Calculated properties

Task: estimate the r2SCAN result for ScHfPt (Pnma).
Answer: principal component of the electric field gradient at the platinum site 26.4 ×10²¹ V/m² and platinum electric field gradient (EFG) asymmetry parameter 0.20

Q: What does G₀W₀@r2SCAN give for Ag2WO4 (Pnn2) (on the r2SCAN structure)?
A: The computed smallest direct gap is 3.28 eV.
Experimentally, Ag2WO4 (Pnn2) has an optical gap of 3.22 eV (at an unstated temperature, on a commercial sample).

Task: estimate the r2SCAN+rVV10 result for Re(0001)/single-layer PtSe2.
Answer: vacuum level shift on adding the 2D layer -0.151 eV

Task: estimate the r2SCAN result for CaScTiPt2 (I-4m2).
Answer: principal component of the electric field gradient at the platinum site -24.1 ×10²¹ V/m² and platinum electric field gradient (EFG) asymmetry parameter 0.45

Q: What does r2SCAN+rVV10 give for AuIrF6 (P-1)?
A: The computed electronic band gap E_g with SOC included is 0.52 eV.

Task: estimate the r2SCAN+rVV10 with HSE06 band edges result for rhombohedral BaTiO3(11-20) on a hexagonal CuScO2(11-22) substrate.
Answer: VBM of BaTiO3 relative to CuScO2 -2.39 eV and CBM of BaTiO3 relative to CuScO2 -2.38 eV

Task: estimate the r2SCAN result for TiPt2Zn2 (Cmmm).
Answer: principal component of the electric field gradient at the platinum site -16.1 ×10²¹ V/m² and platinum electric field gradient (EFG) asymmetry parameter 0.30

Task: estimate the r2SCAN result for CrNi5 (Amm2).
Answer: ω_p 2.99 eV, √⟨v_F²⟩ 1.65 ×10⁵ m/s, interconnect figure of merit ρλ 11.0 ×10⁻¹⁶ Ω m², minimum unscreened plasma frequency 2.81 eV, maximum plasma energy ħω_p 3.14 eV and ρ × λ (best axis) 9.38 ×10⁻¹⁶ Ω m²